{"formula": "OSc6Sn2", "sg": "P-3m1", "xc": "PBEsol", "volume [Å³/atom]": 19.2}
{"formula": "HfO3Sn", "sg": "R3m", "case": "(0001) in-plane biaxial strain of -4.5%, no out-of-plane cell relaxation", "xc": "r²SCAN", "remark": "doubtful: two programs disagree under PBEsol", "static dielectric constant": 25.7}
{"formula": "GaAl4P5", "sg": "R3m", "xc": "PBEsol", "birefringence (extraordinary less ordinary index)": -0.011}
{"formula": "Ge5S2Te3", "sg": "Cm", "xc": "r²SCAN", "lattice constant a [Å]": 7.772, "lattice constant b [Å]": 4.038, "lattice constant c [Å]": 16.36, "density [g/cm³]": 5.262, "mean distance to the nearest neighbour [Å]": 2.601, "β of the conventional cell [°]": 95.18}
{"formula": "C4Ge7Si3", "sg": "R3m", "xc": "GAM", "density of states within about 0.4 eV of the Fermi level [states/eV per atom]": 0.125}
{"formula": "CuSbTe2 (copper antimony ditelluride)", "sg": "Pnma", "xc": "PET-OMAD-S (machine-learned potential)", "volume [Å³/atom]": 28.2}
{"formula": "HfS4Se2Sn2", "sg": "Cm", "case": "ε_biax = -2.4% in the (001) plane", "xc": "HSE06+D3(BJ)", "volume [Å³/atom]": 22.0}
{"formula": "Hg5Se3Te2", "sg": "R3m", "xc": "r²SCAN", "remark": "without LO-TO splitting", "highest zone-center phonon [cm-1]": 169}
{"formula": "Al5Mo", "sg": "Amm2", "xc": "SOGGA11", "computed band gap [eV]": 0.00}
{"formula": "Ag3CaGa2", "sg": "Cmmm", "case": "ε_biax = -2% in the (001) plane", "xc": "r²SCAN", "volume [Å³/atom]": 18.9}
{"formula": "Cl5CrLi2O", "sg": "Cm", "xc": "PBEsol", "remark": "doubtful", "hole mass (harmonic mean over directions) [m_e]": 8.627}
{"formula": "YNi3Zn2", "sg": "Cmmm", "xc": "PBEsol", "resistivity at 300 K [μΩ cm]": 17.4}
{"formula": "Ti2Ru", "sg": "P-3m1", "xc": "MACE-MPA-0 (machine-learned potential)", "volume [Å³/atom]": 15.1}
{"formula": "Ag2LaZn2", "sg": "Fmmm", "xc": "PBEsol", "density of states within about 0.4 eV of the Fermi level [states/eV per atom]": 0.706}
{"formula": "PbGe", "sg": "Pmm2", "xc": "HSE06", "density of states within about 0.2 eV of the Fermi level [states/eV per atom]": 0.134}
{"formula": "AlNi7", "sg": "I4/mmm", "case": "ε_biax = -0.75% in the (100) plane", "xc": "r²SCAN", "density of states within about 0.2 eV of the Fermi level [states/eV per atom]": 0.968, "spin polarisation near the Fermi level [%]": -59.02, "largest spin moment on one atom [μB]": 0.741, "energy relative to the unstrained cell [meV/atom]": 1.033, "mean in-plane stress, positive in tension [GPa]": -1.976}
{"formula": "LaRu3Ta2", "sg": "P4/mmm", "xc": "HISS", "computed band gap [eV]": 0.00}
{"formula": "BaRu2Sb2", "sg": "I4/mmm", "xc": "HSE06", "remark": "without LO-TO splitting", "highest zone-center phonon [cm-1]": 250}
{"formula": "MgHg6Se5Te2", "sg": "R3m", "xc": "HSE06", "volume [Å³/atom]": 30.8}
{"formula": "Rh (rhodium)", "sg": "R-3m", "xc": "GFN1-xTB (tight binding)", "volume [Å³/atom]": 14.3, "expt.": "Rh (Fm-3m): volume = 13.75 Å³/atom (diffraction)"}
{"formula": "Cu3Au-type CrPt3", "case": "(110) in-plane biaxial strain of +2.25%, no out-of-plane cell relaxation", "xc": "PET-OMat-S (machine-learned potential)", "remark": "without LO-TO splitting", "highest zone-center phonon [cm-1]": 181}
{"formula": "zinc blende aluminum antimonide", "case": "under uniaxial strain of -1% in the [110] direction", "xc": "PBEsol", "remark": "without LO-TO splitting", "highest zone-center phonon [cm-1]": 314, "expt.": "unstrained AlSb (F-43m): highest zone-centre phonon = 319 cm⁻¹ (infrared reststrahlen reflectivity)"}
{"formula": "chalcopyrite zinc silicon arsenide", "sg": "I-42d", "case": "at a pressure of 1.5 GPa", "xc": "PBEsol", "volume [Å³/atom]": 20.9}
{"formula": "LiRbTe", "sg": "F-43m", "xc": "RS-DDH", "computed band gap [eV]": 3.48}